DFT results

Crystal, Space group, Case, Method, Remark, Calculated band gap [eV], lab value
triclinic CuGd3O6, P-1, "(110) surface plane, 8.8 Å thick", PBEsol+DMFT, "doubtful: the cells may differ in a second way, such as a distortion that only some of them made, so their differences needn't come from the stated change; 4f levels left out", 1.08, -
half-Heusler NiScSb, -, -, hybrid DFT (HSE06), -, 0.40, band gap 0.38 eV (Arrhenius fit of resistivity)
tetragonal Rh4CrTi5, P4/mmm, "(110) surface plane, 6.3 Å thick", DFT (r2SCAN), -, 0.00, -
orthorhombic GaZn2Ti3, Cmmm, -, hybrid DFT (HSE06), -, 0.00, -